Computed values

Within B3PW91, SnSi3Ge4 in P-43m is found to have a computed Eg of 1.47 eV. monoclinic SnGe2Te3 in Cm was studied in GGA-PBEsol, where its computed Eg equals 0.30 eV. vacancy-ordered double perovskite cesium hexachlorostannate in Fm-3m (+1.5% biaxial strain in the (001) plane) was studied in GW (G0W0 from PBE), where its computed Eg equals 5.25 eV. As measured, unstrained Cs2SnCl6 (cubic vacancy-ordered double perovskite, Fm-3m) has an optical gap of 3.97 eV (powder, UV-visible reflectance/absorption). hexagonal aluminum sulfide in P61 (at 2 GPa) was studied in HSE06@PBE, where its computed Eg equals 3.92 eV. Experiment gives Al2S3 (P61) at ambient pressure a band gap of 4.1 eV. Within LAK, orthorhombic ZrSi2O6 in C222 is found to have a computed Eg of 5.14 eV. tetragonal RbScTi2O6 in I-42m (at 5 GPa) was studied in r²SCAN, where its computed Eg equals 2.40 eV. Within HSEsol, monoclinic GePtS2Se2 in P2/m is found to have a computed Eg of 0.74 eV. Within r²SCAN, trigonal ordered Hg0.5Zn0.5Se in P3m1 (+1% biaxial strain in the (0001) plane) (remark: doubtful: the gap is so narrow that the bands may be crossed or inverted) is found to have a computed Eg of 0.11 eV. hexagonal hafnium disulfide in P63mc was studied in mBJ, where its computed Eg equals 1.71 eV. In the lab, HfS2 (hexagonal) shows a band gap of 2.0 eV (indirect). Within GGA-PBEsol, In3Ga in Cmmm (at 1 GPa) is found to have a computed Eg of 0.00 eV. Within vdW-DF-cx, monoclinic PtCo3GeSi3 in Pm (+2.4% biaxial strain in the (001) plane, other dimensions held) is found to have a computed Eg of 0.00 eV. cubic rubidium cadmium fluoride in Pm-3m (-1.5% biaxial strain in the (110) plane) was studied in RPBE, where its computed Eg equals 3.23 eV.